Computed values

WC run on Te-I, +0.8% strain applied along the [11-20] axis finished: energy relative to the unstrained cell = 0.190 meV/atom, uniaxial stress, positive in tension = 0.202 GPa
HSE06@PBE run on BaCaZr2O6 (P4/mmm) finished: calculated smallest direct gap = 5.141 eV
MACE-MPA-0 (machine-learned potential) run on hexagonal diamond Sn finished: volume = 35.6 Å³/atom [experimental value: Sn (I41/amd): volume = 27.05 Å³/atom (diffraction)]
MACE-MPA-0 (machine-learned potential) run on Ag2Co7Sn3 (P3m1) finished: lowest optical phonon at the zone centre (negative if imaginary) = 35.71 cm⁻¹
r2SCAN+D3(BJ) run on GeSi3O8 (C2/m) finished: lowest optical phonon at the zone centre (negative if imaginary) = 213.0 cm⁻¹, mean electronic relative permittivity = 3.417, long-wavelength refractive index (mean over directions) = 1.848
LDA (VWN) run on Sc5Al3N8 (Pm) finished: hole mass (harmonic mean over directions) = 0.428 m_e
hybrid DFT (HSE06) run on Pb2SSe (R-3m), at p = 1 GPa finished: calculated band gap = 0.65 eV [experimental value: PbS0.5Se0.5 (alloy, Fm-3m) at ambient pressure: band gap = 0.33 eV (300 K)]
DFT (PBEsol) run on NbRu4MoC6 (P-6m2), +1.5% strain applied along the [0001] axis finished: volume = 10.0 Å³/atom